DFT results

According to DFT (PBE), tetragonal CoRh4Al5 (No. 83) has an atomic volume of 13.2 Å^3/atom.
According to SCAN, monoclinic Ba2PbGeF12 (No. 12) (remark: doubtful: it includes the strain energy of another functional's geometry) has an E_f of -3.13 eV/atom.
At the DFT (PBE) level, tetragonal Ba2SnTiO6 (No. 123) ((001) in-plane biaxial strain of +1.5%) shows a strain perpendicular to the (001) plane of -0.999 %.
At the rVV10 level, InAlNSb (Cm) shows a mean density of states in a window of roughly ±0.2 eV centred on EF of 0.254 states/eV per atom.
According to PET-OMat-S (machine-learned potential), trigonal InGa4AlN6 (No. 156) has an E_f of -0.53 eV/atom.
At the vdW-DF-cx level, HfSiO4 (C2) (at 4 GPa) shows a conduction-band effective mass of 2.06 m_e.
At the rev-vdW-DF2 level, rhombohedral Ge2As2STe4 (No. 160) ((0001) in-plane biaxial strain of +2%) shows an energy difference ΔE with respect to the unstrained lattice of 5.806 meV atom⁻¹ and a mean in-plane normal stress in the tension-positive convention of 1.716 GPa.
According to PBE+D3(BJ), tetragonal Mg3ZnO4 (No. 139) (remark: without LO-TO splitting) has a top zone-centre optical mode of 638 cm⁻¹.
According to SevenNet-l3i5 (machine-learned potential), LuPd4P2 (P42/mnm) has a B0 of 128 GPa.
At the DFT (PBE) level, trigonal NbSiC2 (No. 156) (P3m1 configuration, 38% heteroatomic pairs) (remark: doubtful: it includes the strain energy of another functional's geometry) shows a total energy with respect to the P3m1 configuration with 25% unlike-atom pairs of 64.79 meV atom⁻¹.
At the DFT (PBEsol) level, monoclinic Zr4Nb2CN5 (No. 6) ((100) in-plane biaxial strain of +2%) shows a lattice parameter a of 5.451 angstrom, a lattice parameter b of 3.254 angstrom, a cell parameter along the c axis of 7.946 angstrom, a volumetric mass density of 7.456 g/cc, a mean NN distance of 2.242 angstrom and a shortest Nb–X distance (X in the first shell) of 2.211 angstrom.
At the DFT (PBEsol) level, rhombohedral ZnSnO3 (zinc metastannate) (No. 155) (remark: without LO-TO splitting) shows a top zone-centre optical mode of 642 cm⁻¹.
According to DFT (PBEsol), L10 NiFe ((001) in-plane biaxial strain of -1%) has an atomic volume of 10.7 Å^3/atom. When unstrained NiFe (P4/mmm) is measured, the volume is 11.49 Å³/atom (diffraction).
According to DFT (PBEsol), orthorhombic TaWMo4P6 (No. 25) ((010) in-plane biaxial strain of -0.8%) has a lattice parameter a of 3.191 angstrom, a lattice parameter b of 9.664 angstrom, a cell parameter along the c axis of 5.535 angstrom, a volumetric mass density of 9.091 g/cc, a mean NN distance of 2.438 angstrom and a shortest P–X distance (X in the first shell) of 2.429 angstrom.
According to PET-OMat-S (machine-learned potential), tetragonal CrNbO4 (chromium niobate) (No. 119) ((001) in-plane biaxial strain of +1%) has an atomic volume of 12.8 Å^3/atom.
According to r²SCAN+D3(BJ)-ATM, monoclinic As4O3S3 (No. 5) has a harmonic average of the effective mass of holes over crystal directions of 1.653 m_e.